Simulation summary

10H-silicon carbide (space group P3m1, trigonal) by r2SCANh -> static dielectric constant 9.7 [measured: SiC (6H, P63mc): static permittivity 10.2 (low frequency)]
LaNF<sub>2</sub> (space group Immm, orthorhombic) by r2SCANh -> static dielectric constant 6.5
Cu2B2Se3S (space group Pmn21) by HSEsol -> static dielectric constant 8.4
Ir<sub>5</sub>Ag<sub>3</sub>S<sub>9</sub> (space group R-3, rhombohedral) by HSE -> static dielectric constant 11.0
ordered Sn<sub>0.75</sub>Ge<sub>0.25</sub>S (space group R3, rhombohedral) by r2SCANh -> static dielectric constant 19.1
wolframite-type nickel(II) tungstate by r2SCAN+U, with HSE06's ε∞ -> static dielectric constant 14.6 [measured: static permittivity 13.6 (298 K, epsilon22 component, 5-500 kHz)]
franklinite (ZFO) by r2SCAN+U, with HSE06's ε∞ -> static dielectric constant 15.2 [measured: ZnFe2O4 (α): static permittivity 43]
TaOBr3 (space group P42/m) by r²SCAN -> static dielectric constant 23.8
TiPo<sub>2</sub>O<sub>6</sub> (space group Aea2, orthorhombic) by HSE -> static dielectric constant 57.2
WTiO<sub>5</sub> (space group Cm, monoclinic) by r2SCAN+U -> static dielectric constant 25.3
Nb3V5O20 (space group P4) by r2SCAN+U -> static dielectric constant 37.2
columbite-type calcium metaniobate by r²SCAN -> static dielectric constant 19.1 [measured: static permittivity 22.8 (298 K, component 11, at 5-500 kHz)]
RbTe2O6 (space group R-3m) by r²SCAN -> static dielectric constant 24.9
ZnLi<sub>2</sub>SeS (space group P3m1, trigonal) by r²SCAN -> static dielectric constant 12.9
GaMgAgSe<sub>3</sub> (space group Cm, monoclinic) by HSEsol -> static dielectric constant 8.5
BiInO<sub>3</sub> (bismuth indate) (space group Pnma, orthorhombic) by r2SCANh -> static dielectric constant 48.7 [measured: BiInO3 (Pnma): static permittivity 45 (film, impedance analyser)]
orthorhombic bismuth tantalate by r2SCANh -> static dielectric constant 53.7 [measured: BiTaO4 (phase not stated): static permittivity 43.5 (ceramic, microwave frequency)]
Cs4NaLu3Ta2O12 (space group P21212) by r2SCANh -> static dielectric constant 17.5
Mg<sub>2</sub>Ca<sub>3</sub>O<sub>2</sub>N<sub>2</sub> (space group R-3m, rhombohedral) by HSE -> static dielectric constant 15.3
BaC<sub>2</sub>O<sub>5</sub> (barium pyrocarbonate) (space group Pc, monoclinic) by HSE -> static dielectric constant 6.8
InSb<sub>3</sub>S<sub>6</sub> (space group P2<sub>1</sub>/m, monoclinic) by r2SCAN+rVV10 -> static dielectric constant 33.5
InNbO4 (space group P2/c) by r2SCANh -> static dielectric constant 19.1
Cs<sub>3</sub>PO<sub>4</sub> (caesium phosphate) (space group Pnma, orthorhombic) by r²SCAN -> static dielectric constant 8.5
La<sub>2</sub>O<sub>4</sub> (space group Immm, orthorhombic) by r²SCAN -> static dielectric constant 15.7